Experiment gives unstrained CuSrO2 (Cmcm) a highest zone-centre phonon of 580 cm⁻¹ (single crystal, polarized far-infrared reflectivity fit). tetragonal CuSrO2 (+2.25% shear deformation between [110] and [001]) was studied in vdW-DF-cx (remark: without LO-TO splitting), where its highest optical phonon frequency at Γ equals 515 1/cm.
As measured, CdO (Fm-3m) at ambient pressure has a volume of 12.95 Å³/atom (diffraction). zinc-blende cadmium monoxide (at 12 GPa) was studied in r2SCAN meta-GGA, where its cell volume per atom equals 15.1 A^3/atom.
Within r2SCAN meta-GGA, In2AuIrMg4 in #187 is found to have a calculated electronic band gap of 0.00 eV.
Within MACE-MPA-0 (machine-learned potential), Ga2Al4Ca3 in #189 is found to have an elastic tensor component C44 of 36.20 GPa, a Poisson's ratio (Hill) of 0.246, a speed of sound (longitudinal, polycrystalline) of 5.280 km/s, a polycrystalline transverse sound velocity of 3.065 km/s and a Debye temperature derived from elastic moduli of 362.9 K.
CuRh3 in P4/mmm was studied in PET-OMat-S (machine-learned potential), where its cell volume per atom equals 13.6 A^3/atom.
Ga3AlP2Sb2 in Cmm2 (+4.5% uniaxial strain along [001]) was studied in DFT (PBEsol) (remark: without LO-TO splitting), where its highest optical phonon frequency at Γ equals 378 1/cm.
Experiment gives AgCuS (Pmc21) a volume of 17.58 Å³/atom (13 K, diffraction). AgCuS in #12 was studied in rVV10, where its cell volume per atom equals 17.2 A^3/atom.
Within DFT (PBEsol), Ta2W3Mo2 in R-3m (remark: without LO-TO splitting) is found to have a highest optical phonon frequency at Γ of 247 1/cm.